K2NiF4-type Sr2SnO4 (I4/mmm), biaxially strained by +2% in the (100) plane; LDA; theoretical smallest direct gap: 2.915 eV [measured: unstrained Sr2SnO4 (Cmce): optical gap = 4.6 eV (roughly, at an unstated temperature, by optical absorption)]
CdSeO4 (Cmcm), in the unit cell of MgSeO4; HSE06; theoretical smallest direct gap: 4.419 eV
Sn2SO, ultrathin sheet, both in-plane lattice constants changed by -1%; HSE06@PBE; theoretical smallest direct gap: 2.052 eV
ordered W0.25Mo0.75Se2 (Pmm2), applied [100]–[010] shear of +1.2%; PBEsol0; theoretical smallest direct gap: 2.211 eV
GaBP2 (P3m1); GW (G0W0 from PBEsol); theoretical smallest direct gap: 1.734 eV
AlP (P63mc), on the lattice of AlAs; PBE; theoretical smallest direct gap: 2.063 eV [measured: unstrained AlP (zincblende, F-43m): smallest direct gap = 3.63 eV (4 K, optical)]
BaPbZr2O6 (Pmm2); HSE06@PBE; theoretical smallest direct gap: 4.993 eV
tetragonal PbTiO3 (P4mm), biaxially strained by -1% in the (001) plane; PBE0; theoretical smallest direct gap: 4.533 eV
Li2TaSbO6 (R3); HSE06@PBE; theoretical smallest direct gap: 5.392 eV
ordered W0.5Mo0.5Te2 (P-3m1), biaxially strained by +1.5% in the (0001) plane; LDA; theoretical smallest direct gap: 0.793 eV
ZnP4 (P41212); LDA; theoretical smallest direct gap: 0.929 eV
Ga7BP8 (Pm); HSE06@PBE; theoretical smallest direct gap: 1.773 eV
Sc2In2Al3N7 (R3m); LDA; theoretical smallest direct gap: 1.483 eV
YAlO3 (I4/mcm), P = 2 GPa; mBJ; theoretical smallest direct gap: 5.002 eV
NaSi (C2/c), ε_biax = +2.4% in the (001) plane, all other strains zero; PBE; theoretical smallest direct gap: 1.162 eV
ZnS (P63/mmc); PBE; theoretical smallest direct gap: 1.514 eV [measured: ZnS (β, F-43m): band gap = 3.6 eV (0 K)]